Simulation summary

## thenardite (sodium sulphate) [Fddd], chlorine on the oxygen site, 1 in 16
r2SCAN+rVV10 results
remark: doubtful: it includes the strain energy of another functional's geometry
substitutional energy: 3.09 eV

## ZrTi2VC4 [Pmmm], niobium on the vanadium site, 1 in 4
DFT (PBE) results
substitutional energy: -0.54 eV

## FeB-type YNi [Pnma]
PET-OMat-S (machine-learned potential) results
cell volume per atom: 20.2 Å^3/atom
lab value: volume 20.34 Å³/atom (diffraction)

## SrMgAlTaO6 [F-43m]
GW (G₀W₀@PBE) results
calculated energy gap: 3.17 eV

## GeSSe [P2/m], 2D sheet, 4 layers
PBE+D3(BJ) results
density of electronic states g(E) within roughly 0.2 eV on either side of the Fermi level: 0.131 states/eV per atom

## Pt3CuAl4 [R3]
PET-OMAD-S (machine-learned potential) results
elastic stiffness coefficient c44: 58.49 GPa
VRH Poisson's ratio: 0.337

## WMoSe2Te2 [P3m1], antimony on the selenium site (next to 3 Mo), 1 in 8
rVV10 results
remark: doubtful: it includes the strain energy of another functional's geometry
substitutional energy: 1.73 eV

## GaAlSb2 [P-4m2]
DFT (PBE) results
cell volume per atom: 30.0 Å^3/atom

## Ga4SeS3 [P3m1]
PBE+D3(BJ) results
unit-cell edge length a: 3.652 Å
unit-cell parameter c: 15.59 Å

## WMoSi4 [Cmmm], neutral vacancy on the silicon sublattice (next to 2 Mo, 5 Si and 3 W), 36-atom cell
DFT (PBEsol) results
density of electronic states g(E) within roughly 0.4 eV on either side of the Fermi level: 0.327 states/eV per atom

## ZnSnSbP [Cc]
PBE0 results
remark: doubtful: it includes the strain energy of another functional's geometry
mixing enthalpy with respect to I-42d ZnSnSb2 and I-42d ZnSnP2: 27.15 meV/atom

## Cd2Zn4S3Te3 [Cm]
HSE06@PBE results
calculated largest energy gap near the Fermi level: 1.396 eV
calculated gap between the highest occupied and lowest unoccupied levels: 1.396 eV